Computed values

ordered Cd₀.₅Hg₀.₅S₀.₅Te₀.₅ [Pm] was studied in DFT (r2SCAN), where its lattice constant a equals 6.187 Å, its lattice constant b equals 4.418 Å and its lattice constant c equals 13.26 Å. The (100) surface of Ta₂NbW₅ [I4/mmm] (11.3 Å film) was studied in DFT (r2SCAN), where its mean distance to the nearest neighbour equals 2.732 Å, its distance between the film's outermost nuclei equals 9.143 Å and its shortest distance between two atoms equals 2.672 Å. Within DFT (PBEsol), Ta₂Re₂W₃ [Cm] is found to have a formation energy of -0.11 eV per atom. When MoTe2 (P63/mmc) is measured, the electron affinity is 4.14 eV (film, 5.6 nm, UPS valence edge combined with the Tauc gap). Within rVV10, a 2D sheet of MoTe₂ (molybdenum ditelluride) [P6̄m2] (4 layers) is found to have an electron affinity of 4.10 eV. Experimentally, undoped HfO2 (phase not stated) has a band gap of 5.8 eV (approximate). Within HSEsol, sodium incorporated on the hafnium sublattice (NaHf) in cotunnite hafnia (1 in 8) is found to have a calculated widest gap near the Fermi level of 2.930 eV, a calculated gap between filled and empty levels of 1.474 eV, a net spin moment of the cell of 3 μB and a largest spin moment on one atom of 0.795 μB. Within r²SCAN+rVV10, a 2D sheet of Ge₃As₂P [C2/m] (2 layers) is found to have an ionization potential of 5.19 eV. Within r²SCAN+rVV10, lead incorporated on the aluminum sublattice (PbAl) in Ga₂AlSb₃ [P31m] (1 in 6) (remark: doubtful) is found to have a substitution energy of 1.33 eV. Li3AgO4 [Pmmm] was studied in DFT (PBEsol), where its volume equals 12.2 Å³ per atom. Within hybrid DFT (HSE06), LuPtAl [Pnma] is found to have a density of states within about 0.4 eV of the Fermi level of 0.351 states/eV per atom. In experiments on undoped Sr2SnO4 (Cmce), the optical gap is 4.6 eV (roughly, at an unstated temperature, by optical absorption). Silicon incorporated on the tin sublattice (SiSn) in Sr₂SnO₄ (strontium orthostannate) [Cmce] (1 in 4) was studied in RS-DDH, where its calculated widest gap near the Fermi level equals 5.604 eV and its calculated gap between filled and empty levels equals 5.604 eV. Zr substituting for Mo in alpha-MoB2 [P6/mmm] (25% Zr) was studied in DFT-LDA, where its density of states within about 0.4 eV of the Fermi level equals 0.391 states/eV per atom. Within DFT (r2SCAN), aluminum incorporated on the carbon sublattice (AlC) in Cs₂MgFeC₆N₆ [Fm3̄m] (1 in 12) is found to have a net spin moment of the cell of 1 μB and a largest spin moment on one atom of 0.597 μB.